First-principles data

Q: What does r2SCAN+rVV10 give for intermetallic Sc4RhPd2In in No. 166?
A: The density of states within about 0.4 eV of the Fermi energy is 0.578 states/eV per atom.

Q: What does MACE-MPA-0 (machine-learned potential) give for the (100) surface plane of Nb2Se (niobium selenide) in No. 12 (20.8 Å thick film)?
A: The γ_surf is 0.97 J/m^2.

Task: estimate the BLYP result for Zr15C10N2O3 in Cm (close pair).
Answer: density of states within about 0.4 eV of the Fermi energy 0.304 states/eV per atom

Q: What does HSE give for AgSbTe2 in C2/m?
A: The calculated VBM–CBM gap is 0.00 eV.
In experiments on AgSbTe2 (rocksalt, Fm-3m), the band gap is 0.01 eV.

Q: What does r2SCAN+rVV10 give for Cr substituting for Pd in PdSe2 in Pa-3 (1 in 8)?
A: The density of states within about 0.4 eV of the Fermi energy is 0.558 states/eV per atom, the electron spin polarization in an energy window around EF is -2.05 %, the M_tot per cell is 2.494 Bohr magnetons and the largest local spin magnetic moment μ_spin is 3.001 Bohr magnetons.

Q: What does HSE give for intermetallic Zr2Co2Al(100) surface in No. 127 (3.4 Å thick film) (remark: doubtful: it includes the strain energy of another functional's geometry)?
A: The γ_surf is 1.97 J/m^2.

Q: What does GGA-PBEsol give for Fe4CoPt3 in I4/mmm?
A: The elastic stiffness c13 is 179.6 GPa, the elastic stiffness c33 is 319.7 GPa, the elastic stiffness c44 is 128.9 GPa, the largest local spin magnetic moment μ_spin is 2.804 Bohr magnetons, the Poisson's ratio (Hill) is 0.306 and the longitudinal wave velocity of the polycrystalline aggregate is 5.031 km s⁻¹.

Q: What does rev-vdW-DF2 give for ordered MoSe0.5S1.5 in No. 6?
A: The calculated smallest direct gap is 1.468 eV.

Q: What does r²SCAN give for the (110) surface plane of Rb4Hg2O (rubidium mercury oxide) in No. 12 (12.3 Å thick film)?
A: The calculated VBM–CBM gap is 0.00 eV.

Q: What does r²SCAN give for intermetallic MnFeCoNi(11-20) surface in No. 156 (3.7 Å thick film)?
A: The γ_surf is 1.88 J/m^2.

Task: estimate the MACE-MPA-0 (machine-learned potential) result for TaPO5 in No. 129.
Answer: volume 12.2 Å³/atom
Measurements on TaPO5 (P21/c) find a volume of 14.08 Å³/atom (diffraction).

Q: What does GGA-PBEsol give for the point defect Hf_Ga (q = 0) in intermetallic Hf6ZnGa2 in No. 189 (periodic cell with 27 atoms)?
A: The density of states within about 0.4 eV of the Fermi energy is 0.873 states/eV per atom.

Task: estimate the r²SCAN result for the point defect V_Ga (q = 0) (site 2 of 2) in ordered In0.5Ga0.5As in No. 121 (periodic cell with 32 atoms).
Answer: mean outward relaxation of the nearest neighbours around the defect -0.144 Å and greatest distance moved by any host atom 0.172 Å

Q: What does HSE give for InAlAsSb(11-20) surface in No. 160 (4.3 Å thick film)?
A: The calculated VBM–CBM gap is 2.13 eV.

Task: estimate the GGA-PBEsol result for the (010) surface plane of Mn2ZrWO8 (manganese zirconium tungsten oxide) in No. 65 (10.5 Å thick film) (remark: not the ground state).
Answer: γ_surf 0.28 J/m^2

Task: estimate the HSE result for P substituting for B in LaIr4B4 in P42/n (1 in 16).
Answer: substitutional energy 0.46 eV

Q: What does HSE03 give for the point defect Hf_Ti in intermetallic TiV in No. 129 (1 of 16 replaced)?
A: The density of states within about 0.4 eV of the Fermi energy is 1.087 states/eV per atom.

Q: What does HSE12s+SOC give for the (010) surface plane of NaAuSe2 (sodium gold selenide) in No. 14 (12.5 Å thick film) (remark: doubtful: it includes the strain energy of another functional's geometry)?
A: The γ_surf is 0.72 J/m^2.

Task: estimate the HSE result for the (110) surface of HfZr3VN5 in I4mm (9.0 Å film) (remark: not the ground state).
Answer: magnetic moment 0.25 μB per atom

Q: What does PET-OMat-S (machine-learned potential) give for a neutral Al-on-P antisite in Zr6Al2P in P31m (54-atom cell, from the pure elements)?
A: The defect formation energy is 2.84 eV.

Task: estimate the HSE result for the (100) surface of Ba2Cu2Cd2S5 in C2/m (13.2 Å film).
Answer: ionisation energy 4.41 eV

Task: estimate the PET-OMat-S (machine-learned potential) result for the point defect V_As (q = 0) (site 4 of 5) in B6As5Sb in No. 6 (relative to the pure elements, supercell of 48 atoms).
Answer: defect formation energy 5.74 eV

Q: What does HSE give for a (11-20) film of CuO2Br (about 9 Å thick (on the ordered crystal's own axes))?
A: The calculated VBM–CBM gap is 0.00 eV.

Q: What does PET-OMAD-S (machine-learned potential) give for intermetallic Ba5Ga2Bi5 in No. 12?
A: The arithmetic mean of the Voigt and Reuss shear moduli is 15.64 GPa, the Young's modulus (Voigt–Reuss–Hill average) is 39.79 GPa, the Poisson's ratio (Hill) is 0.272, the longitudinal wave velocity of the polycrystalline aggregate is 2.641 km s⁻¹, the transverse elastic wave velocity in the polycrystal is 1.477 km s⁻¹ and the Debye temperature ΘD from the average sound velocity is 148.1 K.

Q: What does GGA-PBEsol give for the (010) surface plane of La2NiRuO6 (lanthanum nickel ruthenium oxide) in No. 14 (5.6 Å thick film) (remark: doubtful)?
A: The ionisation energy is 3.98 eV.

Task: estimate the TM result for intermetallic Ru8BeSn15 in No. 44.
Answer: density of states within about 0.4 eV of the Fermi energy 0.639 states/eV per atom

Q: What does PBEsol+SOC give for NdSeF in No. 129 (remark: doubtful)?
A: The largest local spin magnetic moment μ_spin is 2.866 Bohr magnetons and the largest single-atom μ_orb (magnitude) is 1.846 Bohr magnetons.

Q: What does r2SCAN+rVV10 give for intermetallic MgHf2Ni2(100) surface in No. 127 (14.4 Å thick film)?
A: The γ_surf is 2.31 J/m^2.

Task: estimate the GGA-PBEsol result for intermetallic Mn2FeGa(110) surface in No. 225 (6.1 Å thick film).
Answer: γ_surf 2.24 J/m^2

Q: What does WC give for the point defect Zn_Ga (2-fold site) in intermetallic FeGa5 in No. 140 (1 of 20 replaced)?
A: The density of states within about 0.4 eV of the Fermi energy is 0.603 states/eV per atom, the electron spin polarization in an energy window around EF is -19.65 % and the largest local spin magnetic moment μ_spin is 0.677 Bohr magnetons.

Q: What does r²SCAN give for the point defect V_Zn (q = 0) in Hg3ZnS2Se2 in No. 35 (relative to the pure elements, supercell of 32 atoms)?
A: The defect formation energy is 3.46 eV.

Q: What does PET-OMAD-S (machine-learned potential) give for KNa2VSe4 in I-42m?
A: The lowest optical phonon frequency at Γ (imaginary shown as negative) is 38.65 1/cm.